First-principles data

With HSE12s, we obtain for Al1 Y2 Zn1 [P4/mmm, #123] a lowest zone-center optical phonon frequency (negative if imaginary) of 117.2 cm^-1.
With r2SCAN, we obtain for ordered Ge0.125Si0.875 [P-43m, #215] (+2.4% uniaxial deformation along [111]) a calculated band-gap energy of 0.50 eV.
Calculations on Au1 K1 Se1 [Cmcm, #63] with PBEsol yield a polycrystalline transverse sound velocity of 1.093 km s⁻¹ and a Debye temperature (elastic) of 117.8 K.
Calculations on M'-type lutetium orthotantalate ((100) plane strained biaxially by -2.4%) with PBEsol yield a cell volume per atom of 11.3 Å³/atom. Experiment gives unstrained LuTaO4 (P2/c) a volume of 11.92 Å³/atom (diffraction).
With PBEsol, we obtain for ordered NaCl0.5I0.5 [I-42d, #122] a static εr of 4.3.
With PBEsol, we obtain for Sr8SbAs3 [Amm2] a polycrystalline transverse sound velocity of 2.262 km s⁻¹ and a Debye temperature (elastic) of 232.8 K.
With MS1, we obtain for Ag3 V1 [Pm-3m, #221] a DOS within ~0.2 eV of EF of 0.502 states/eV per atom, a mean Fermi velocity ⟨vF⟩ of 4.792 10⁵ m/s, a spin polarisation near the Fermi level of 14.62 % and a largest atomic spin magnetic moment of 2.568 Bohr magnetons.
With PBEsol+D3(BJ), we obtain for BaZnAsI [R-3m] an electron band mass of 0.14 m_e.
Calculations on C2 Ge1 La2 Si3 W4 [I4mm, #107] with r²SCAN+SOC yield a calculated band-gap energy of 0.00 eV.
With PBEsol+DMFT, we obtain for CuBi2VO6 [C2/m] (on the lattice of CuBi2MnO6) a largest long-lived d-shell local moment in the paramagnetic state of 1.007 Bohr magnetons and a largest instantaneous d-electron local moment of 1.596 Bohr magnetons.
Calculations on Au1 Pt1 Sr2 [P4/mmm, #123] with WC yield a cell volume per atom of 25.3 Å³/atom.
With PBEsol, we obtain for Ca2 Rh1 [I4/mmm, #139] a heat of formation of -0.26 eV/atom.